Q: What does revPBE give for Mg2PbSi in P63/mmc?
A: The volume is 26.2 Å³/atom.

Q: What does LDA give for Na2O in Pn-3m?
A: The volume is 19.9 Å³/atom.
When Na2O (Fm-3m) is measured, the volume is 14.25 Å³/atom (diffraction).

Task: estimate the PBE result for Ag$_{6}$AlCo$_{5}$ in No. 156.
Answer: volume 14.9 Å³/atom

Q: What does PBE give for ordered Ga$_{0.5}$Al$_{0.5}$N in No. 156 (+1.5% biaxial strain parallel to (0001))?
A: The volume is 11.5 Å³/atom.

Q: What does r²SCAN+D3(BJ)-ATM+SOC give for zinc-blende gallium antimonide in No. 216?
A: The volume is 28.5 Å³/atom.

Task: estimate the PBEsol result for ZnTe in P6422.
Answer: volume 25.1 Å³/atom
In the lab, ZnTe (F-43m) shows a volume of 28.22 Å³/atom (diffraction).

Q: What does PBE+D3(BJ) give for BrCuPSb in No. 156?
A: The volume is 21.5 Å³/atom.

Task: estimate the MACE-MPA-0 (machine-learned potential) result for C$_{2}$SiTi in No. 156 (-1% biaxial strain parallel to (0001)).
Answer: volume 11.7 Å³/atom

Q: What does r2SCAN give for B82 InNi$_{2}$ (3 GPa)?
A: The volume is 13.4 Å³/atom.
In experiments on InNi2 (P63/mmc) at ambient pressure, the volume is 12.97 Å³/atom (diffraction).

Q: What does LDA give for TiPtSi in Pnma?
A: The volume is 14.3 Å³/atom.

Task: estimate the PBE result for Li$_{7}$Mg in No. 187.
Answer: volume 20.1 Å³/atom

Q: What does PBEsol give for As$_{2}$O$_{7}$Si in No. 176?
A: The volume is 13.0 Å³/atom.

Q: What does SevenNet-l3i5+D3(BJ) (machine-learned potential) give for ordered Sc$_{0.8}$Al$_{0.2}$N in No. 139 (-2% [100] uniaxial strain)?
A: The volume is 10.6 Å³/atom.

Q: What does r2SCAN give for chalcopyrite silver gallium selenide in No. 122?
A: The volume is 24.9 Å³/atom.
In experiments on it, the volume is 24.26 Å³/atom (diffraction).

Q: What does PBEsol give for kyanite (Al$_{2}$O$_{5}$Si)?
A: The volume is 9.2 Å³/atom.
As measured, Al2O5Si (P-1) has a volume of 9.19 Å³/atom (diffraction).

Task: estimate the PBE result for CInLa$_{3}$ in No. 221.
Answer: volume 29.2 Å³/atom